Computed values

[DD-r²SCANH] C16H8N2 in P-1, #2: theoretical lowest direct bandgap = 3.087 eV
[PBEsol+D3(BJ)] Be2Cd3S5 in Imm2, #44, in the unit cell of Cd3Be2Se5: theoretical lowest direct bandgap = 1.315 eV
[WC] GeHf2O8Sn in I-4m2, #119, +2.25% shear deformation between [110] and [001]: theoretical lowest direct bandgap = 3.216 eV
[CAM-B3LYP] Li2TiCl6 in P-31m: theoretical lowest direct bandgap = 6.717 eV
[DFT (PBEsol)] Cd3ZnS2Te2 in Pm: theoretical lowest direct bandgap = 0.188 eV
[r²SCANh] InSb in P4_2/mnm, #136: theoretical lowest direct bandgap = 0.480 eV; vs expt.: InSb (zincblende, F-43m): band gap 0.17 eV (300 K)
[HSE06+D3] C2N2 in Pbca, #61, -1% biaxial strain parallel to (001): theoretical lowest direct bandgap = 6.280 eV
[hybrid DFT (HSE06)] BaSrZr2O6 in R3m: theoretical lowest direct bandgap = 4.875 eV
[hybrid DFT (HSE06)] wurtzite InP in P6_3mc, #186, -2.4% biaxial strain parallel to (10-10): theoretical lowest direct bandgap = 1.585 eV, strain energy per atom = 12.79 meV atom⁻¹, mean in-plane stress σ∥ (positive = tensile) = -3.347 GPa; vs expt.: InP (P63mc): band gap 1.42 eV (nanostructure, 300 K, photoluminescence)
[revM11] Ba2BiTaO6 in R-3: theoretical lowest direct bandgap = 8.775 eV, median optical excitation energy = 14.05 eV; vs expt.: Ba2BiTaO6 (R-3): band gap 3.2 eV (film, 40 nm, optical absorption)
[DFT (r2SCAN)] AlBN2 in P3m1, #156: theoretical lowest direct bandgap = 5.672 eV
[DD-r²SCANH] Br2GeI in C2/m, #12, P = 2 GPa: theoretical lowest direct bandgap = 4.034 eV